Computed values

CAM-B3LYP run on rutile SnO2 in P42/mnm, on the r2SCAN structure finished: calculated band-gap energy = 5.94 eV [experimental value: band gap 3.5 eV (approximate)]
GGA-PBE run on Lu (lutetium) in P6_3/mmc, #194 finished: orientation-averaged shear modulus G = 32.2 GPa, Young's modulus (isotropic average) = 78.5 GPa, isotropic Poisson ratio ν = 0.221, elastic constant C11 = 91.8 GPa, elastic constant C12 = 29.1 GPa, elastic constant C13 = 21.5 GPa [experimental value: shear modulus 27.2 GPa (hcp, 300 K), Young's modulus 68.6 GPa (hcp, 300 K), Poisson's ratio 0.261 (hcp), C11 86.23 GPa (hcp, single crystal, 300 K), C12 32 GPa (hcp, single crystal, 300 K, adiabatic), C13 28 GPa (single crystal)]
vdW-DF2 run on rocksalt vanadium mononitride in Fm-3m, #225 finished: orientation-averaged shear modulus G = 118 GPa, Young's modulus (isotropic average) = 304 GPa, isotropic Poisson ratio ν = 0.287, elastic constant C11 = 403 GPa, elastic constant C12 = 155 GPa, elastic constant C13 = 155 GPa [experimental value: shear modulus 159 GPa (isotropic average), Young's modulus 380 GPa (cubic, 298 K); VN (Fm-3m): Poisson's ratio 0.256 (film, VRH average of measured elastic constants), C12 135 GPa (film, line-focus acoustic microscopy); VN (cubic, Fm-3m): C11 530 GPa (epitaxial single-crystal film on MgO(001), 1.2 um thick, SAW velocity directional variation)]
HSE06+D3 run on InAlP2 in I-42d, #122 finished: cell volume per atom = 22.1 Å^3/atom
HSEsol run on D022 vanadium trialuminide finished: spin magnetic moment of V = 0.00 μB
r2SCAN+rVV10, corrected for spin-orbit coupling run on Pb5Ge3O11 (lead germanate) in P3, #143 finished: ΔHf = -1.52 eV per atom
BLYP run on GdSi (gadolinium monosilicide) in Pnma, #62 finished: ΔHf = -0.66 eV per atom
LAK run on BaMnF4 (barium manganese fluoride) in Cmc2_1, #36 finished: lattice parameter a = 4.262 Å, b = 15.011 Å, c-axis lattice parameter = 6.014 Å [experimental value: a = 4.22, b = 15.1, c = 6 Å (255 K, diffraction, on the paper's own axes)]
BLYP run on B1 manganese monoxide (remark: in its own antiferromagnetic order) finished: magnetic moment = 0.00 μ_B/atom
rev-vdW-DF2 run on Heusler Ni2NbSn finished: ΔHf = -0.22 eV per atom
GGA-PBEsol run on Nd4InSbS9 in P4_32_12, #96 finished: ΔHf = -1.56 eV per atom
r2SCAN0 run on jadarite (NaLiHSiB3O8) finished: calculated smallest valence-to-conduction band separation at the same k-point = 8.36 eV
r²SCAN run on spinel ZFO in Fd-3m, #227 finished: cohesive energy E_coh = 4.81 eV per atom
MS2 run on B6O (boron suboxide) in R-3m, #166 finished: lattice parameter a = 5.355 Å, c-axis lattice parameter = 12.285 Å [experimental value: a = 5.367, c = 12.325 Å]
optB86b-vdW run on K2EuGeSe5 in P21/c finished: ΔHf = -1.07 eV per atom
optB88-vdW run on rhombohedral BiFeO3 in R3c finished: ΔHf = -1.44 eV per atom
r2SCAN+D4 run on GdScS3 in Pnma, #62 finished: cell volume per atom = 21.3 Å^3/atom [experimental value: volume 21.24 Å³/atom (diffraction)]
B3LYP run on Ba2GdNbO6 in I4/m finished: calculated smallest valence-to-conduction band separation at the same k-point = 4.89 eV
LAK run on cubic Laves phase GdRh2 finished: magnetic moment = 2.32 μ_B/atom [experimental value: saturation moment per atom 2.27 μB (cubic Laves)]
GGA-PBEsol run on RbBiGeS4 in P2_1/c, #14 finished: ΔHf = -0.66 eV per atom
PBE0 run on LiMgPO4 in Pnma (remark: of the electrons alone, at long wavelengths) finished: refractive index (RI) = 1.59, Δn = 0.0175
HSE run on PdSn2 in I4_1/acd, #142 finished: lattice parameter a = 6.550 Å, c-axis lattice parameter = 24.258 Å [experimental value: a = 6.49, c = 24.39 Å (low-temperature, tI48)]
revPBE run on C15 HfV2 finished: spin magnetic moment of V = 0.24 μB
DFT-LDA run on Rb2ZrF6 (rubidium hexafluorozirconate) in P-3m1, #164 finished: ΔHf = -3.61 eV per atom